Calculated properties

Formula & Space group & Case & lab value & Method & V/N [A^3/atom] \\
\hline
CdMgTe$_2$ & Amm2, #38 & +3% uniaxial strain along [010] & - & LAK & 37 \\
MoAs2 & Cmc21 & at 6 GPa & MoAs2 (C2) at ambient pressure: volume 16.77 Å³/atom (diffraction) & DFT-r2SCAN & 16 \\
AgCuHgSnTe4 & I-4 & -3% uniaxial strain along [100] & - & SevenNet-0 (machine-learned potential) & 33 \\
La4Al2O & I4/mmm & - & - & MACE-MPA-0 (machine-learned potential) & 28 \\
BeHgCdTe$_3$ & I4mm, #107 & at 1 GPa & - & DFT-PBEsol & 24 \\
C$_{14}$H$_{14}$N$_4$O$_4$ & P$\bar{1}$, #2 & at 4 GPa & C14H14N4O4 (P-1) at ambient pressure: volume 9.93 Å³/atom (298 K, diffraction) & r2SCAN+D3(BJ) & 8 \\
Hf$_2$S & P6$_3$/mmc, #194 & - & - & PET-MAD-S 1.6 (machine-learned potential) & 19 \\
Cd$_3$HgSe$_2$Te$_2$ & R3m, #160 & -3% biaxial strain in the (10-10) plane & - & DFT-r2SCAN & 31 \\
Ga$_2$NiMgCa & P4/mmm, #123 & - & - & OFR2 & 19 \\
C2N4O4S3 & C2/c & - & volume 15.61 Å³/atom (293 K, diffraction) & HSE06+D3 & 16 \\
anti-La2O3-type Mg$_3$N$_2$ & - & +1.5% biaxial strain in the (11-20) plane & - & DFT-PBEsol & 12 \\
Nb4Pd4Si3Ge & Pm & - & - & DFT-PBEsol & 15 \\